First-principles data

Formula	Space group	Method	Average volume per atom [Å3/atom]	expt.
CmCl3	P6_3/m, #176	PBEsol+U	24.3	-
NaAgPbSe2	P2/c	HSE06	28.1	-
CdAl4As4Se	R3m, #160	PBEsol	23.7	-
Zr2CrTi2Mn	Cmcm, #63	PBEsol	16.1	-
CaCdPb	P-62m, #189	r2SCAN	27.8	-
ScHf3N4	Pm-3m	r2SCAN	11.4	-
beta-MoGe2	I4/mmm, #139	PBEsol	14.8	MoGe2 (Pnma): volume = 15.65 Å³/atom (diffraction)
K2HfH2F4	Amm2	SevenNet-l3i5 (machine-learned potential)	14.4	-